La2Cu2PbSn (space group P-6m2) / DFT (r2SCAN) / atomic volume 25.5 Å^3/atom
Fe5Ga2Pb (space group I4/mmm) / DFT (PBEsol) / atomic volume 13.0 Å^3/atom
HfPtS3Te (space group P3m1) / vdW-DF3-opt2 / atomic volume 22.8 Å^3/atom
Zn8SeTe7 (space group Pmm2), +1.2% shear strain between [100] and [001] / hybrid DFT (HSE06) (remark: doubtful) / k (589 nm) 0.017 / k (193 nm) 2.193
SrNbNO2 (space group Ima2) / hybrid DFT (HSE06) / computed Eg 2.73 eV; vs experiment: SrNbNO2 (alloy, I4/mcm): band gap 1.9 eV (optical absorption edge)
CdI2-type silicon disulfide / r2SCAN+D4 / formation energy -0.73 eV per atom; vs experiment: SiS2 (Ibam): formation enthalpy -250 kJ/mol (298 K, thermochemical tables)
FeCo2Al4 (space group I4/mmm) / hybrid DFT (HSE06) (remark: doubtful: it includes the strain energy of another functional's geometry) / formation energy -0.29 eV per atom
RhPdP (space group P4/nmm), in the RhPdAs lattice / SevenNet-l3i5 (machine-learned potential) / single-crystal elastic constant C44 9.60 GPa / ν (Hill average) 0.403
Mn3FeCo2Ni6 (space group Pmm2), biaxially strained by -1% in the (001) plane / DFT (PBEsol) / lattice parameter a 3.509 angstrom / lattice parameter b 4.854 angstrom / c 7.442 angstrom / calculated density 9.049 g/cm3 / mean nearest-neighbor separation 2.416 angstrom / minimum first-shell distance around Co 2.397 angstrom
Mg3Pd4Cd2 (space group P-3m1), on the lattice of Mg3Pd4In2 / hybrid DFT (HSE06) / DOS within ~0.2 eV of EF 0.292 states/eV per atom
neodymium cuprate (space group I4/mmm) / DFT (PBEsol) / net magnetic moment μ 0.80 μB per atom
Hf4Si2AsS (space group P-6m2) / revTPSS (remark: doubtful) / refractive index n (λ = 589 nm) 3.024 / k (589 nm) 2.951
Si7C (space group Pm), P = 2.5 GPa / DFT (r2SCAN) / lattice parameter a 5.995 angstrom / lattice parameter b 3.592 angstrom / c 6.288 angstrom / calculated density 2.558 g/cm3 / mean nearest-neighbor separation 2.122 angstrom / minimum first-shell distance around C 1.931 angstrom
YZrTiNi9 (space group R3m), biaxially strained by -1% in the (0001) plane / SevenNet-0 (machine-learned potential) / energy relative to the unstrained structure 2.261 meV atom⁻¹ / mean in-plane stress σ∥ (positive = tensile) -2.745 GPa
GdOH (space group R-3m), biaxially strained by +1.5% in the (0001) plane / DFT (PBEsol) / lattice parameter a 3.852 angstrom / c 18.49 angstrom / calculated density 7.306 g/cm3 / mean nearest-neighbor separation 2.304 angstrom / minimum first-shell distance around O 2.288 angstrom / distance from oxygen to the furthest atom in its first coordination sphere 2.313 angstrom
MgMoF6 (space group P-31c), biaxially strained by -1.6% in the (0001) plane / hybrid DFT (HSE06) / net magnetic moment μ 0.25 μB per atom
BeCd3S2Te2 (space group R3m) / SG4 / K0 53 GPa
Ba2CuPd3Zn4 (space group C222) / DFT (PBEsol) / formation energy -0.36 eV per atom
SrMg6Zn4 (space group P-6m2) / DFT (r2SCAN) / formation energy -0.14 eV per atom
ScHf3C2S2 (space group P3m1) / mBEEF / atomic volume 14.8 Å^3/atom
NaGaCl3Br (space group Cm) / DFT (r2SCAN) / atomic volume 29.9 Å^3/atom
PdPt2AsTe (space group P21/m), in the PdNi2AsTe lattice / PBEsol+DMFT / largest long-lived d-shell local moment in the paramagnetic state 0.020 μB / largest instantaneous d-electron local moment 0.723 μB / effective mass enhancement 1.008
SnTiPtSe6 (space group P312) / rev-vdW-DF2 / DOS within ~0.4 eV of EF 0.414 states/eV per atom
calcium hexafluorosilicate (space group R-3) / DFT (PBEsol) / computed Eg^dir 7.685 eV
SrPd2SnP (space group I4mm) / DFT-LDA / DOS within ~0.2 eV of EF 0.465 states/eV per atom
Na2Ba2UO2S4 (space group P-1), +2.4% strain applied along the [001] axis / hybrid DFT (HSE06) / lattice parameter a 6.349 angstrom / lattice parameter b 6.767 angstrom / c 6.993 angstrom / calculated density 4.580 g/cm3 / mean nearest-neighbor separation 2.450 angstrom / minimum first-shell distance around O 1.848 angstrom
β-tridymite SiO2 (space group P63/mmc) / DFT (PBEsol) / atomic volume 17.4 Å^3/atom; vs experiment: volume 15.23 Å³/atom (diffraction)
Au4In3Sn2Sb (space group P3m1) / SCAN / DOS within ~0.2 eV of EF 0.329 states/eV per atom
KBaAs (space group F-43m) / SOGGA (remark: without LO-TO splitting) / highest optical phonon frequency at Γ 132 cm^-1
ScTi4In5 (space group P4/mmm) / DFT (PBEsol) / formation energy -0.27 eV per atom
Co2Ni3Al3 (space group Amm2) / optB88-vdW / DOS within ~0.2 eV of EF 0.689 states/eV per atom / spin polarization around the Fermi energy -50.04 % / highest spin moment of any atom 0.689 μB
C14H9I (space group Pnma), P = 1.5 GPa / vdW-DF2 (remark: doubtful) / orientationally averaged effective hole mass (harmonic average) 2.290 m0